* AlGaAs₂ (I4̄m2), substitutional Se impurity at the As site (next to 2 Al and 2 Ga), substituted fraction x = 1/16: GGA-PBEsol theoretical widest gap in the density of states around EF 0.689 eV, theoretical HOMO-LUMO gap 0.000 eV
* SnF₂(001) slab (P4₁2₁2), 8.5 Å thick film: GGA-PBEsol EA 2.08 eV
* hcp Mn (P6₃/mmc): LDA DOS near EF (about ±0.2 eV) 1.313 states/eV per atom, average vF 3.323 10⁵ m/s
* InGa2P3 (Imm2), (010) surface, 11.8 Å film: GGA-PBEsol EA 4.47 eV
* FeCo2Pd (P4mm): PET-OMat-S (machine-learned potential) Hill-averaged shear modulus GH 69.29 GPa, Hill Young's modulus EH 182.5 GPa, second-order elastic constant C11 275.6 GPa, second-order elastic constant C12 69.53 GPa, second-order elastic constant C13 145.3 GPa, second-order elastic constant C33 227.0 GPa
* CrBr₃ (R3̄), two-dimensional crystal, 1 layer thick: LDA theoretical bandgap energy 1.42 eV; vs lab value: bulk CrBr3 (R-3): optical gap 1.68 eV (4.2 K, optical absorption)
* Sc₂GaAlN₄ (I4̄), neutral vacant Sc site (site 2 of 2), 32 atoms per supercell: GGA-PBEsol average displacement of first-nearest-neighbor atoms away from the defect site 0.422 angstrom, largest atomic shift in the host crystal 0.437 angstrom
* NbWMo₂S₈ (Pmm2), neutral vacant S site (next to 2 Mo and 1 Nb), 24 atoms per supercell: GFN1-xTB (tight binding) DOS near EF (about ±0.4 eV) 0.257 states/eV per atom
* AlB4P5 (Cm), neutral P vacancy (site 4 of 5), 30-atom cell: GGA-PBE net spin magnetization integrated over the cell 1 Bohr magnetons, largest atomic spin magnetic moment 0.069 Bohr magnetons
* AlVSe2S2 (Pm), sheet, 1 layer: LDA magnetic moment 0.04 μB/atom
* Ag₂Cu₂Al(112̄0) slab (R3m), 8.4 Å thick film: MACE-MPA-0 (machine-learned potential) γ_surf 0.90 J m-2
* MoW₂S₆ (Cm), two-dimensional crystal, number of layers: 2: SCAN (remark: doubtful) EA 4.28 eV
* Ca3SSe2 (P-6m2), (11-20) surface, 4.1 Å film: GGA-PBE γ_surf 0.54 J m-2
* zinc-blende AlAs (F-43m), (110) surface, 4.1 Å film: LDA (remark: doubtful: it includes the strain energy of another functional's geometry) γ_surf 0.74 J m-2
* fluorite CaF₂, neutral vacant F site, 24 atoms per supercell: HSE06@PBE theoretical widest gap in the density of states around EF 6.818 eV, theoretical HOMO-LUMO gap 1.423 eV, net spin magnetization integrated over the cell 1 Bohr magnetons, largest atomic spin magnetic moment 0.028 Bohr magnetons; vs lab value: undoped CaF2 (Fm-3m): band gap 12.0 eV (298 K)
* MnP-type CoAs, neutral Co antisite on the As site, 32 atoms per supercell: GGA-PBE DOS near EF (about ±0.4 eV) 0.637 states/eV per atom, spin polarization around the Fermi energy -8.28 %, net spin magnetization integrated over the cell 5.516 Bohr magnetons, largest atomic spin magnetic moment 1.875 Bohr magnetons